magnesium zinc oxide MgZnO$_{2}$ in I4$_{1}$/amd, tetragonal, (001) facet, thickness t = 10.6 Å by PBE0@PBE → theoretical direct gap E$_{g}$,dir 5.150 eV [experiment: MgZnO2 (alloy, P63mc): band gap = 4.5 eV (film)]
AlIn$_{4}$P$_{3}$As$_{2}$ (11$\bar{2}$0) in R3m, rhombohedral, thickness t = 6.3 Å by HSE06 → theoretical direct gap E$_{g}$,dir 1.422 eV
GaBN$_{2}$ (11$\bar{2}$0) in P3m1, trigonal, thickness t = 8.6 Å by r2SCAN → theoretical direct gap E$_{g}$,dir 2.446 eV
titanium oxide TiO$_{2}$ in Pnma, orthorhombic, (010) facet, thickness t = 5.7 Å by HSE06 → theoretical direct gap E$_{g}$,dir 5.024 eV [experiment: bulk TiO2 (anatase, I41/amd): smallest direct gap = 3.5 eV]
Al$_{2}$NP (11$\bar{2}$0) in P3m1, trigonal, thickness t = 6.9 Å by HSE06 → theoretical direct gap E$_{g}$,dir 2.403 eV
titanium palladium silicide TiPdSi$_{2}$ in Pmc2$_{1}$, orthorhombic, (010) facet, thickness t = 4.8 Å by WC → theoretical direct gap E$_{g}$,dir 0.217 eV
corundum-type In$_{2}$O$_{3}$ (0001), thickness t = 4.8 Å by HSE06@PBE → theoretical direct gap E$_{g}$,dir 2.688 eV [experiment: bulk In2O3 (Ia-3): optical gap = 3.7 eV]
magnesium oxide MgO, (001)-oriented film, film thickness ~10 Å by WC → theoretical direct gap E$_{g}$,dir 3.995 eV
β-GaLiO$_{2}$ (100), thickness t = 8.1 Å by HSE06@PBE → theoretical direct gap E$_{g}$,dir 3.682 eV [experiment: bulk GaLiO2 (orthorhombic, Pna21): band gap = 5.6 eV]
lanthanum yttrium oxide LaYO$_{3}$ in P$\bar{3}$m1, trigonal, (11$\bar{2}$0) facet, thickness t = 3.8 Å by HSE06 → theoretical direct gap E$_{g}$,dir 3.954 eV
hafnium zirconium oxide HfZrO$_{4}$ in Pmmn, orthorhombic, (100) facet, thickness t = 7.1 Å by PBE → theoretical direct gap E$_{g}$,dir 3.714 eV
W$_{2}$SSe$_{3}$ in Pmc2$_{1}$, orthorhombic by HSE06@PBE → theoretical direct gap E$_{g}$,dir 1.733 eV